| crystal | space group | system | method | result | lab value |
|---|---|---|---|---|---|
| Ni2InBi | Pmn2_1, #31 | (010) biaxial strain, ε = +4.5% | GGA-PBE | average volume per atom 18.3 Å³ per atom | - |
| MoNiSi | F-43m, #216 | - | GGA-PBEsol | ρ 7.136 g/cm3; ⟨d_NN⟩ 2.399 angstrom; lattice constant a 5.541 angstrom; average distance from the Mo site to its 4 nearest neighbors 2.399 angstrom | - |
| Cs2AgScCl6 | P4/mmm, #123 | (001) biaxial strain, ε = +0.75% | SevenNet-0+D3(BJ) (machine-learned potential) | elastic strain energy 0.666 meV atom⁻¹; mean biaxial stress (tension positive) 0.482 GPa | - |
| HfZr2Ti2N5 | R-3m | -1% uniaxial strain along [0001] | PET-OMAD-S (machine-learned potential) | average volume per atom 10.7 Å³ per atom | - |
| MgGa2S2Se2 | C2, #5 | - | GGA-PBEsol | theoretical direct band gap 2.216 eV | - |
| GeOSe | P213 | - | HSE | theoretical electronic band gap 0.00 eV | - |
| hcp Sc | - | - | GGA-PBE | average volume per atom 24.8 Å³ per atom | volume 24.97 Å³/atom (diffraction) |
| tausonite (SrTiO3) | - | (110) biaxial strain, ε = +0.8% | GGA-PBEsol | elastic strain energy 1.568 meV atom⁻¹; mean biaxial stress (tension positive) 2.926 GPa | - |
| MoSeTe | R3m, #160 | - | rev-vdW-DF2 | theoretical direct band gap 1.240 eV | - |
| SrScFe2O5 | Pmma, #51 | - | PBE+U | lattice constant a 7.779 angstrom; unit cell dimension b 3.776 angstrom; unit-cell parameter c 7.821 angstrom | - |
| ZnGe2O5 | Cmcm | - | GGA-PBEsol | average volume per atom 10.8 Å³ per atom | - |
| Na3AlCSe | Ima2 | -1% biaxial strain in the (001) plane | MACE-MPA-0 (machine-learned potential) | average volume per atom 20.1 Å³ per atom | - |